First-principles data

compound, symmetry, theory, thermal expansion along c at 300 K by PBEsol [10⁻⁶/K], experiment
Hf3SnO8, P1, "PBEsol, quasi-harmonic to first order", 8.9, "Hf3SnO8 (alloy, Pbcn): linear thermal expansion coefficient 4 10⁻⁶/K (303 to 1073 K, approximate mean over 30 to 800 degC)"